Calculated properties

Q: What does DFT-PBEsol give for Mn4Zn3GaPb4 (No. 38) (remark: not the ground state)?
A: The magnetization M is 0.75 Bohr magnetons per atom.

Task: estimate the DFT (r2SCAN) result for RbAsS2 (Cc).
Answer: me* 1.51 m0

Task: estimate the BEEF-vdW result for ordered Sn0.25Ge0.75S2 (No. 12).
Answer: harmonic mean of the directional hole effective masses 0.727 m0

Experiment gives unstrained TaCo2Al (L2_1, Fm-3m) a saturation moment per atom of 0.375 μB.
Q: What does WC give for TaCo2Al (No. 225) (-2.25% [110] uniaxial strain)?
A: The magnetization M is 0.48 Bohr magnetons per atom.

Q: What does HLE16 give for Mg2Si2PSb3 (No. 5) (remark: doubtful)?
A: The average electronic part of the relative permittivity is 9.618 and the directionally averaged long-wavelength refractive index is 3.101.

Q: What does DFT-PBEsol give for tetragonal SrHfO3 (I4/mcm) (+1.5% biaxial strain in the (100) plane)?
A: The E_strain is 6.307 meV/atom and the avg. in-plane stress (+ = tension) is 4.865 GPa.

Task: estimate the MACE-MPA-0 (machine-learned potential) result for LuZr3N4 (Cmmm).
Answer: arithmetic mean of the Voigt and Reuss shear moduli 153.7 GPa, Young's modulus (Voigt–Reuss–Hill average) 380.1 GPa, VRH Poisson's ratio 0.236, polycrystalline longitudinal elastic wave velocity vl 7.240 km s⁻¹, aggregate shear-wave velocity VS 4.254 km s⁻¹ and Debye temperature from elastic wave velocities 607.6 K

Task: estimate the SevenNet-l3i5 (machine-learned potential) result for KNa2POS3 (Cm).
Answer: compression modulus 22 GPa

Q: What does DFT-PBEsol give for MgZn2S2Te (Imm2) (remark: doubtful)?
A: The εs is 9.4.

When BaZrO3 (Pm-3m) is measured, the band gap is 5.0 eV (perovskite, powder, optical spectroscopy).
Task: estimate the hybrid DFT (HSE06) result for cubic barium zirconate (No. 221).
Answer: calculated Eg 4.71 eV

Q: What does rMS-RPBEl give for BaSrGa4O8 (No. 162)?
A: The me* is 0.36 m0.

Task: estimate the HSE12s+SOC result for VPt (No. 123) (+2% equibiaxial strain in (001), other strain components zero).
Answer: lowest zone-center optical phonon frequency (negative if imaginary) 166.4 cm⁻¹

Q: What does PET-MAD-S 1.6 (machine-learned potential) give for Y3Sc2InN6 (No. 12)?
A: The lowest zone-center optical phonon frequency (negative if imaginary) is 107.5 cm⁻¹.

Task: estimate the LDA (VWN) result for Au4Ag2ZnCd (No. 139).
Answer: electronic DOS in a window of about ±0.2 eV centered on the Fermi energy 0.292 states/eV per atom

Task: estimate the PET-MAD-S 1.6+D3(BJ) (machine-learned potential) result for MgInAlO4 (No. 160) (+3% [0001] uniaxial strain).
Answer: orientation-averaged phonon thermal conductivity at 300 K 23.50 W/(m·K), in-plane (⊥ c) lattice thermal conductivity at 300 K 29.44 W/(m·K), lattice thermal conductivity in the c direction at 300 K 11.62 W/(m·K) and average lattice thermal conductivity of the isotopically pure crystal at 300 K 23.69 W/(m·K)

Task: estimate the r2SCAN+D4 result for Ga3Al2AsSb4 (No. 44) (-0.75% [010] uniaxial strain).
Answer: calculated direct band gap 0.653 eV

Task: estimate the DFT (r2SCAN) result for Cs2Ti2O5 (C2/m).
Answer: average Cs-site bond length (3 nearest neighbors) 3.117 Å

Task: estimate the DFT (r2SCAN) result for MgCrCl6 (No. 148).
Answer: C13 23.22 GPa, C33 71.87 GPa, C44 22.54 GPa, max. atomic spin moment ms 2.470 μ_B, VRH Poisson's ratio 0.246 and polycrystalline longitudinal elastic wave velocity vl 4.786 km s⁻¹

Q: What does DFT-PBEsol give for SrCuH3 (No. 36) (10 GPa)?
A: The atomic volume is 10.1 Å³ per atom.

Task: estimate the PET-MAD-S 1.6 (machine-learned potential) result for ordered Mg0.8Cd0.2O (No. 87).
Answer: compression modulus 153 GPa

Task: estimate the rev-vdW-DF2 result for 4H-tin disulfide (-1.2% [11-20] uniaxial strain).
Answer: atomic volume 23.0 Å³ per atom

Task: estimate the DFT (r2SCAN) result for Mg4S2SeTe (I-42m).
Answer: me* 0.29 m0

Task: estimate the sX-LDA result for SrCaSSe (No. 160).
Answer: calculated direct band gap 3.427 eV

In the lab, Ru (P63/mmc) shows a volume of 13.57 Å³/atom (diffraction).
Task: estimate the r2SCAN+rVV10 result for Ru (Fm-3m).
Answer: atomic volume 13.5 Å³ per atom

Task: estimate the DFT-PBEsol result for Ca3CoC4 (No. 12).
Answer: electronic DOS in a window of about ±0.2 eV centered on the Fermi energy 0.306 states/eV per atom

Q: What does DFT (r2SCAN) give for Cu2SiSeTe2 (No. 36)?
A: The harmonic mean of the directional hole effective masses is 0.520 m0.

Q: What does hybrid DFT (HSE06) give for In2BP2Sb (P3m1)?
A: The lowest zone-center optical phonon frequency (negative if imaginary) is 30.58 cm⁻¹.

Task: estimate the Stillinger-Weber (force field) result for Cd3Hg3Se2Te4 (No. 8).
Answer: compression modulus 46 GPa

Q: What does DFT-PBEsol give for chalcopyrite-ordered In0.5Ga0.5As?
A: The formation energy from the elements is -0.25 eV atom⁻¹.

Q: What does rev-vdW-DF2 give for AsSeCl (R3m)?
A: The calculated direct band gap is 1.167 eV.

Task: estimate the SG4 result for ordered Mg0.5Cd0.5Te (No. 115).
Answer: atomic volume 33.7 Å³ per atom

Task: estimate the HSE03+SOC result for Sc2RuNi (No. 225).
Answer: electronic DOS in a window of about ±0.2 eV centered on the Fermi energy 0.305 states/eV per atom and mean Fermi velocity ⟨vF⟩ 5.165 10⁵ m/s